At the HSE06 level, ordered PbZr₀.₅Ti₀.₅O₃ in P4/mmm, No. 123 shows a calculated minimum direct band gap of 3.579 eV. According to HSE06@PBE, Ge₆Si₅Sn in P-4m2, No. 115 (+3.38% shear strain between [110] and [001]) has a calculated minimum direct band gap of 0.772 eV. At the GLLB-SC level, InNbO₂Te₂ in P2₁, No. 4 (+2% uniaxial strain along [001]) shows a calculated minimum direct band gap of 1.012 eV. According to HSE06@PBE, GeSi3 in R3m (+4.5% biaxial strain in the (0001) plane, other dimensions held) has a calculated minimum direct band gap of 0.681 eV. Measurements on unstrained ClNa (cubic, Fm-3m) find a band gap of 8.8 eV. At the PBEsol level, rocksalt ClNa in Fm-3m, No. 225 (on the lattice of AgCl) shows a calculated minimum direct band gap of 5.429 eV. As measured, Ga1.5Al0.5O3 (alloy, monoclinic beta, C2/m) has a band gap of 5.15 eV (film, XPS energy loss onset). According to HSE06@PBE, ordered Ga₁.₅Al₀.₅O₃ in Cm, No. 8 (-3% biaxial strain in the (001) plane) has a calculated minimum direct band gap of 4.775 eV. At the HSE06@PBE level, AgF₂H in R-3m, No. 166 shows a calculated minimum direct band gap of 3.527 eV. According to WC, ordered CdS₀.₂₅Se₀.₂₅Te₀.₅ in P3m1, No. 156 (+0.75% biaxial strain in the (0001) plane) (remark: doubtful: the gap is so narrow that the bands may be crossed or inverted) has a calculated minimum direct band gap of 0.084 eV. According to HSE06@PBE, ordered InTe₀.₃₇₅Se₀.₃₇₅S₀.₂₅ in P3m1, No. 156 (+3.6% shear strain between [11-20] and [0001]) has a calculated minimum direct band gap of 0.491 eV. According to HSE06@PBE, ordered In₀.₇₅Ga₀.₂₅Se₀.₅S₀.₅ in P3m1, No. 156 has a calculated minimum direct band gap of 1.258 eV. At the HSE06@PBE level, ordered Ga₀.₃₇₅Al₀.₆₂₅N in P3m1, No. 156 (P3m1 order with 38% unlike pairs) shows a calculated minimum direct band gap of 4.377 eV. At the HSE06@PBE level, F₂Ge in P2₁2₁2₁, No. 19 shows a calculated minimum direct band gap of 5.519 eV. According to GLLB-SC, Ge3HfO8 in Immm (+0.75% uniaxial strain along [010]) has a calculated minimum direct band gap of 3.527 eV. In experiments on unstrained Si3N4 (cubic spinel, Fd-3m), the band gap is 4.8 eV (powder, soft X-ray absorption and emission spectroscopy). At the PBE0@PBE level, β-Si3N4 in P63/m (-3% uniaxial strain along [1-100]) shows a calculated minimum direct band gap of 6.591 eV. According to HSE06@PBE, ordered Sn₀.₅Ge₀.₂₅Si₀.₂₅O₂ in Cmm2, No. 35 (-3.6% biaxial strain in the (010) plane, other dimensions held) has a calculated minimum direct band gap of 4.290 eV. According to HSE06, a freestanding sheet of ordered ZrS₁.₅Se₀.₅ has a calculated minimum direct band gap of 1.647 eV.